DFT results

1. rhombohedral PbTeI<sub>6</sub> [R3]: rev-vdW-DF2 E<sub>compound</sub> − E<sub>competing</sub> phases 1 meV per atom
2. monoclinic WO<sub>3</sub> (tungsten oxide) [Cm]: r²SCAN+U mass density 6.90 g/cm^3; vs experiment: WO3 (P21/c): density = 7.16 g/cm³
3. cubic Ca<sub>3</sub>SbN [Pm-3m]: r²SCAN+rVV10 mass density 3.77 g/cm^3, cohesive energy per atom 4.18 eV per atom
4. tetragonal ScSbO<sub>4</sub> [I4<sub>1</sub>md]: HSE06 calculated bandgap energy 3.13 eV
5. α-NaSbS<sub>2</sub>: HSE06 calculated minimum direct band gap 1.58 eV; vs experiment: NaSbS2 (alloy, Fm-3m): smallest direct gap = 2.0 eV (film, optical absorption)
6. hexagonal BeTi<sub>2</sub>N<sub>3</sub> (beryllium titanium nitride) [P6<sub>3</sub>mc]: r²SCAN+rVV10 volume 9.0 Å^3/atom
7. tetragonal KHgBrCl [I4/mmm]: r²SCAN+rVV10 volume 29.3 Å^3/atom
8. triclinic Lu<sub>3</sub>GaZr<sub>2</sub>F<sub>20</sub> (lutetium gallium zirconium fluoride) [P1]: HSE06, on the structure from r²SCAN ion-clamped dielectric constant from the HSE06 hybrid functional 2.05